Calculated properties

compound; symmetry; method; incompressibility [GPa]; measured
FeCr2O4; Fd-3m; optB86b-vdW; 187; bulk modulus 203.7 GPa (298 K, adiabatic)
alpha-SnSe; -; HSEsol; 35; bulk modulus 31 GPa (isothermal)